Calculations on neutral O in an interstitial position (O_i) in tetragonal Hf7TiC8 (P4/mmm) (cell size N_atoms = 32) with MVS (remark: doubtful: the average over energy may be far from the value at the Fermi level itself, and can even change the other way) yield a density of states within about 0.4 eV of the Fermi level of 0.100 states/eV per atom.
With DFT (PBEsol), we obtain for an isolated sheet of InSiTe3 an ionization potential of 5.22 eV.
With DFT (r2SCAN), we obtain for Mg substituting for In (site 1 of 5) in In5GaPSb5 (Cm) (1 in 15) a substitution energy of 0.00 eV.
Calculations on an inverse perovskite Ba3SiO(001) slab (3.7 Å slab) with HISS yield a computed band gap of 0.31 eV. As measured, bulk Ba3SiO (orthorhombic inverse perovskite, Pnma) has a band gap of 0.62 eV (ceramic, 300 K, diffuse reflectance).
With PET-OMat-S (machine-learned potential), we obtain for rhombohedral Ni2Se3 (R-3c) an elastic constant C44 of 32.08 GPa, a Poisson's ratio (Hill average) of 0.354, a longitudinal speed of sound in a polycrystal of 4.524 km/s, a transverse speed of sound in a polycrystal of 2.148 km/s and an elastic Debye temperature of 277.5 K.
Calculations on the (110) surface of FeSi2 (P4/mmm) (11.4 Å film) with optB86b-vdW yield a work function of 5.02 eV. As measured, FeSi2 (Cmce) has a work function of 4.7 eV (film, ultraviolet photoelectron spectroscopy).
With r²SCAN+D3(BJ), we obtain for substitutional Al on the Ge site (Al_Ge) (next to 2 Ge, 7 Si, 3 Ti and 2 Zr) in monoclinic ZrTi3Ge3Si5 (P2) (substituted fraction x = 1/9) a density of states within about 0.4 eV of the Fermi level of 0.366 states/eV per atom.
Calculations on tetragonal CoNi6Cu (P4/mmm) with DFT (r2SCAN) yield a density of states within about 0.4 eV of the Fermi level of 0.996 states/eV per atom, a spin polarisation near the Fermi level of -70.57 % and a largest spin moment on one atom of 2.077 μB.
Calculations on Pd8CuIn2 (C2/m) with hybrid DFT (HSE06) (remark: doubtful: it includes the strain energy of another functional's geometry) yield a formation energy of -0.46 eV/atom.
Calculations on a tetragonal B2NP(100) slab (P-4m2) (7.2 Å slab) with PBEsol+D3(BJ) yield an ionization potential of 4.75 eV.
Calculations on neutral antisite Cu on the Ag sublattice (Cu_Ag) (5-fold site) in tetragonal La2Ag3CuSn4 (P-4m2) (cell size N_atoms = 30) with DFT (r2SCAN) yield a density of states within about 0.4 eV of the Fermi level of 0.374 states/eV per atom.
With PET-OMAD-S (machine-learned potential), we obtain for orthorhombic V2IrRh5 (Amm2) a formation energy of -0.44 eV/atom.
Calculations on Hf2ScPdCu2Zn3 (Amm2) with DFT (r2SCAN) (remark: doubtful: it includes the strain energy of another functional's geometry) yield an energy of mixing from Hf3PdCu2Zn3 and Sc3PdCu2Zn3 in the P-62m structure of 1.906 meV/atom.
Calculations on a neutral N vacancy (site 2 of 8) in Sc3GaAl4N8 (Cm) (32-atom cell) with DFT (r2SCAN) yield a mean outward shift of the defect site's first shell of neighbours of -0.025 Å and a largest shift of a host atom of 0.098 Å.
Calculations on cubic CoPtZn2 (Fm-3m) with HSE03 yield a density of states within about 0.2 eV of the Fermi level of 0.308 states/eV per atom and a mean Fermi velocity of 7.167 10⁵ m/s.
With hybrid DFT (HSE06), we obtain for Ta substituting for La in LaAu5 (P6/mmm) (1 in 6) (remark: doubtful: it includes the strain energy of another functional's geometry) a substitution energy of 5.06 eV.
Calculations on substitutional Lu on the Er site (Lu_Er) in orthorhombic ErNiC2 (Amm2) (x_Lu = 25%) with DFT (PBEsol) yield a lattice constant a of 3.485 Å, a lattice constant b of 4.481 Å, a lattice constant c of 5.914 Å, a mean distance from the doped site to its 14 nearest neighbours of 2.714 Å and a change in volume per atom of -1.138 %.
With DFT (r2SCAN), we obtain for tetragonal Mg14InGa (P4/mmm) (remark: doubtful) a density of states within about 0.4 eV of the Fermi level of 0.347 states/eV per atom.
With DFT (PBEsol), we obtain for Zr8Zn4InGa3 (Immm) a formation energy of -0.41 eV/atom.
With r²SCAN+rVV10, we obtain for substitutional Fe on the Hf site (Fe_Hf) in CdI2-type hafnium ditelluride (substituted fraction x = 1/9) a lattice constant a of 3.959 Å, a lattice constant c of 6.724 Å, a mean distance from the doped site to its 6 nearest neighbours of 2.810 Å and a change in volume per atom of -1.306 %.
With hybrid DFT (HSE06), we obtain for a rhombohedral Sb3Te2(10-11) slab (R-3m) (10.9 Å slab) a computed band gap of 0.00 eV.
Calculations on a monoclinic Hg3SSe2(010) slab (Cc) (12.8 Å slab) with HSEsol yield an ionization potential of 5.87 eV.
Calculations on tetragonal ZrIrSb (P-42m) with vdW-DF3-opt2 yield a formation energy of -0.64 eV/atom.
Calculations on tetragonal VNi2Si3 (P-4m2) with DFT (r2SCAN) yield a density of states within about 0.4 eV of the Fermi level of 0.592 states/eV per atom.
With DFT (r2SCAN), we obtain for substitutional Mg on the In site (Mg_In) in rhombohedral InSnSb2 (R-3m) (substituted fraction x = 1/7) a lattice constant a of 4.302 Å, a lattice constant c of 21.26 Å, a mean distance from the doped site to its 6 nearest neighbours of 3.017 Å and a change in volume per atom of -0.522 %.
Calculations on a tetragonal Mo2RhNi(100) slab (I4/mmm) (5.6 Å slab) with DFT (r2SCAN) yield a work function of 4.39 eV.
Calculations on substitutional Pd on the Rh site (Pd_Rh) (site 1 of 3) in trigonal Zr3MoRh2 (P-3m1) (substituted fraction x = 1/12) with DFT (r2SCAN) yield a substitution energy of 0.60 eV.
Calculations on the neutral Bi vacancy (V_Bi) in tetragonal Pd3Au4Bi (I4/mmm) (pure-element reservoirs, 32-atom supercell) with r²SCAN+SOC (remark: doubtful: it includes the strain energy of another functional's geometry) yield a formation energy of 0.87 eV.
Calculations on a tetragonal Sc2PdCu(110) slab (P4/mmm) (4.6 Å slab) with DFT (PBEsol) yield a surface energy of 1.34 J/m2.
Calculations on monoclinic GeIn2Te4 (C2/m) with r²SCAN+rVV10 yield a computed band gap of 0.00 eV.
Calculations on the (010) surface of Pt5Ni (Cmmm) (17.4 Å film) with MEAM (force field) yield a surface energy of 2.13 J/m2.
With mBEEF, we obtain for substitutional O on the P site (O_P) (site 3 of 4) in monoclinic In5Ga2P4As3 (Cm) (substituted fraction x = 1/12) (remark: doubtful: the moment doesn't fit the electron count, so bands are partly filled on this k-mesh) a net spin moment of the cell of 0.795 μB and a largest spin moment on one atom of 0.057 μB.